First-principles data

Formula & Symmetry & Case & Method & Result & observed \\
\hline
L12 Pt$_{3}$Ga & Pm$\bar{3}$m & +2.25% shear deformation between [110] and [001] & r2SCAN meta-GGA & electronic density of states near the Fermi level (within about 0.2 eV) 0.635 states/eV per atom; ⟨v$_{F}$⟩ 3.648 10⁵ m/s; E$_{strain}$ 2.480 meV atom⁻¹; τ$_{shear}$ 2.331 GPa & - \\
SnSe & P21/m & -3% uniaxial strain along [100] & rVV10 & mean atomic volume 28.0 Å^3/atom & unstrained SnSe (Fm-3m): volume = 27.27 Å³/atom (diffraction) \\